Computed values

1. Ag2CdZn (space group P4/mmm), wavelength: 633, thickness: 10: r2SCAN chroma C* 4, share of sunlight that a flat surface absorbs 19 %, transmittance of daylight through a film 10 nm thick 31 %, width of the hyperbolic range of photon energy 0.00 eV, contrast of the reflectance between polarisations at 633 nm 5 points
2. P2S2BrCl (space group Pm): r2SCAN+D4 net moment 0.00 μB per atom
3. Dy5S7 (space group C2/m): r2SCAN, for the best-conducting or the mean polarisation energy of the lowest plasmon for the best-conducting or the mean polarisation 1.26 eV
4. Ti2TaAu (space group Fm-3m): r2SCAN net moment 0.00 μB per atom
5. Li6SiSb (space group P4/mmm): PBEsol with the coupling to phonons Sommerfeld coefficient γ 6.97 mJ/(mol K²)
6. AuGeP (space group Cc): optB86b-vdW density 8.32 g/cm³
7. La5Mg (space group Cmmm): anisotropic Eliashberg theory in PBEsol superconducting temperature by anisotropic Eliashberg theory 7.8 K
8. LiCd2SbTe (space group R3m): r2SCAN volume 30.2 Å³ per atom
9. ZnAl2 (space group P-3m1): isotropic Eliashberg theory in PBEsol superconducting temperature by isotropic Eliashberg theory 1.0 K
10. LaB2C4 (space group Cmmm): PBE computed band gap 0.00 eV
11. K2Cd(TeO3)2 (space group R-3m): r2SCAN computed least direct gap 3.98 eV
12. monoclinic As2Se3: r2SCAN+rVV10 energy of formation -0.14 eV per atom [measured: formation enthalpy -0.1785 eV/atom (powder, 298.15 K, fluorine combustion calorimetry)]
13. Cs8Hf4AsF21 (space group P3m1): r2SCAN density 5.16 g/cm³, energy above competing phases 31 meV/atom, cohesive energy 5.01 eV/atom
14. La3Ge3Cl2 (space group C2/m): r2SCAN+rVV10 net moment 0.00 μB per atom
15. KSCN (space group Pm): r2SCAN net moment 0.00 μB per atom
16. Sc2Se3 (space group R-3): PBEsol static permittivity 23.9
17. Sr3Ga2N4 (space group Pnna): r2SCAN density 5.24 g/cm³, energy above competing phases -9 meV/atom, cohesive energy 4.15 eV/atom [measured: density 5.204 g/cm³ (orthorhombic, X-ray density)]
18. rutile IrO2, substrate: TiO2(001): r2SCAN strain at the best simple match to rutile TiO2(001) 2.4 %, strain at the best match to rutile TiO2(001) that keeps its symmetry 2.4 %, strain at the best simple match to rutile TiO2(001) that keeps its symmetry 2.4 %
19. Sn3Se2S4 (space group P-3m1): r2SCAN volume 25.9 Å³ per atom
20. LuAuH (space group P-6m2): r2SCAN energy of formation -0.57 eV per atom
21. PbBi2S4 (space group R-3m): HSE06 computed least direct gap 1.53 eV
22. SrGa2ThO6 (space group R3): HSE06 computed band gap 5.33 eV
23. Chevrel-phase NaMo6Se8: r2SCAN volume 21.4 Å³ per atom [measured: volume 20.66 Å³/atom (300 K, diffraction)]
24. A-site-ordered perovskite CaCu3Mn4O12: r2SCAN+U largest atomic moment 2.58 μB, magnetisation 0.56 T, lead of parallel spins over the best other order -66 meV per magnetic atom
25. ThNI (space group P4/nmm): HSE06+D3 computed band gap 3.54 eV
26. TiOF2 (space group Pm): HSE06 electronic permittivity 2.98, lowest optical vibration at Γ 106 cm⁻¹, highest vibration at Γ, with the longitudinal shift 1076 cm⁻¹, largest principal Born charge of Ti 7.49 e, largest principal refractive index 1.91
27. BiZnSeBr3 (space group P3m1): r2SCAN+rVV10 electron mass in the lightest direction 0.21 mₑ, electron mass in the heaviest direction 0.69 mₑ, density-of-states mass of the electrons 0.30 mₑ, electrons' distance to the next band at their edge 0.74 eV, electrons' least distance to the next band, among the states near their edge 0.58 eV, hole mass in the lightest direction 1.11 mₑ
28. CaZr2S3 (space group P-3m1): r2SCAN+rVV10 volume 19.3 Å³ per atom
29. LiHg(BF4)F2 (space group P1): r2SCAN energy of formation -2.60 eV per atom
30. BaAlSn (space group P-6m2): r2SCAN share of sunlight that a flat surface absorbs 58 %, plasmonic quality −ε1/ε2 at 555 nm 0.00, reflectance at 555 nm 44 %, transmittance of daylight through a film 10 nm thick 29 %, contrast of the reflectance between polarisations at 555 nm 27 points, ratio of the second-greatest to the greatest of the three principal plasma energies 1
31. TlAgSe (space group Pnma): r2SCAN density 8.74 g/cm³, energy above competing phases -10 meV/atom, cohesive energy 2.81 eV/atom [measured: density 8.93 g/cm³ (TiNiSi type, X-ray diffraction)]
32. CdZn(SCN)4 (space group I-4): r2SCAN static permittivity 4.9